Computed values

LC-ωPBE+SOC run on monoclinic BaCO₃, at 4 GPa finished: calculated lowest direct bandgap = 12.31 eV
HSE run on SbAsO₄ [I4₁/a, #88] finished: calculated lowest direct bandgap = 3.753 eV
DFT-LDA run on In2Al2PAs3 [P3m1], -2.4% biaxial strain in the (10-10) plane finished: calculated lowest direct bandgap = 0.654 eV
HSE run on YScO₂S [P4mm, #99] finished: calculated lowest direct bandgap = 4.490 eV
HSE run on wurtzite GaN [P63mc], -1.2% uniaxial strain along [1-100] finished: calculated lowest direct bandgap = 3.171 eV [observed: unstrained GaN (P63mc): band gap = 3.39 eV (bulk)]
DD-RSH-CAM run on KTaO₃ [R3̄, #148] finished: calculated lowest direct bandgap = 8.373 eV [observed: KTaO3 (Pm-3m): smallest direct gap = 4.15 eV (295 K, spectroscopic ellipsometry)]
HSE run on ordered Mg₀.₇₅Zn₀.₂₅O [P4/mmm, #123], -1.5% uniaxial strain along [100] finished: calculated lowest direct bandgap = 5.370 eV
GAM run on Mg₃V₂O₈ [Cmce, #64] finished: calculated lowest direct bandgap = 3.129 eV [observed: optical gap = 3.85 eV (fundamental absorption boundary, optical absorption)]
HSE run on Al₃BP₃As [Pmm2, #25], +1% biaxial strain in the (001) plane, other dimensions held finished: calculated lowest direct bandgap = 1.532 eV
DFT-LDA run on GeBi4Te7 [P-3m1], -2% biaxial strain in the (0001) plane finished: calculated lowest direct bandgap = 0.638 eV [observed: unstrained GeBi4Te7 (P-3m1): band gap = 0.22 eV (0 K)]
r2SCAN+D3(BJ) run on ordered InSe₀.₅S₀.₅ [Cm, #8] finished: calculated lowest direct bandgap = 1.813 eV
PBE0+SOC run on Be₂Zn₃S₂Te₃ [R3m, #160] finished: calculated lowest direct bandgap = 1.925 eV
r²SCAN run on beta-cristobalite AlPO₄ finished: calculated lowest direct bandgap = 6.051 eV
DFT-LDA run on MgZnO2 [P63mc], at 1.5 GPa finished: calculated lowest direct bandgap = 1.761 eV [observed: MgZnO2 (alloy, P63mc): band gap = 4.5 eV (film)]
r2SCAN+rVV10 run on PbBi₂HfO₆ [R3, #146] finished: calculated lowest direct bandgap = 2.750 eV
DD-r2SCANH run on ordered Hg₀.₅Zn₀.₅S [Pna2₁, #33] finished: calculated lowest direct bandgap = 1.975 eV
HSE run on GaAlAsSb [R3m, #160] finished: calculated lowest direct bandgap = 0.424 eV
LDA+SOC run on Ag₂TeCl₆ [R3̄, #148] finished: calculated lowest direct bandgap = 2.064 eV
DD-RSH-CAM+SOC run on RbLiH₂Cl₄ [I422, #97] finished: calculated lowest direct bandgap = 8.108 eV
rVV10 run on HgAlSF [P3m1, #156] finished: calculated lowest direct bandgap = 1.808 eV
r²SCAN run on InAl₂N₃ [I4̄m2, #119], at 20 GPa finished: calculated lowest direct bandgap = 2.686 eV
HSE run on Hf₃N₄ [R3̄m, #166] finished: calculated lowest direct bandgap = 2.591 eV [observed: Hf3N4 (cubic Th3P4 type, I-43d): band gap = 1.8 eV (nearly direct; spectroscopy combined with theory, soft X-ray spectroscopy)]
HSE run on Zn4SeS2Te [I-4], -2% biaxial strain in the (100) plane finished: calculated lowest direct bandgap = 2.566 eV
DD-r2SCANH run on hexagonal ZnTe [P6₃mc, #186], -2.4% biaxial strain in the (10-10) plane finished: calculated lowest direct bandgap = 2.476 eV [observed: ZnTe (P63mc): band gap = 2.3 eV (nanostructure, micro-photoluminescence of single nanowires at room temperature)]
HSE run on Ba3SrAu2O4Cl2 [Cm] finished: calculated lowest direct bandgap = 3.563 eV
optB88-vdW run on AgLaTiO₄ [P4/nmm, #129] finished: calculated lowest direct bandgap = 1.192 eV
HSE run on KLiAgVTe₄ [I4̄, #82], on the lattice of KNaLiVTe4 finished: calculated lowest direct bandgap = 0.536 eV
DFT-LDA run on Pb₃Sn₃Se₂Te₄ [C2/m, #12] finished: calculated lowest direct bandgap = 0.183 eV
DFT-LDA run on SrB₂PtO₆ [R3̄, #148], at 4 GPa finished: calculated lowest direct bandgap = 2.458 eV
PBE0 run on rocksalt MgSe, at 1.5 GPa finished: calculated lowest direct bandgap = 4.384 eV [observed: MgSe (zinc blende, F-43m) at ambient pressure: band gap = 4.05 eV (300 K)]
GGA-PBEsol run on Ba₂Cu₂STeSe [Cm, #8], +2% biaxial strain in the (001) plane finished: calculated lowest direct bandgap = 0.803 eV
HSE run on KSrRhF₆ [P312, #149], +0.5% biaxial strain in the (11-20) plane finished: calculated lowest direct bandgap = 4.537 eV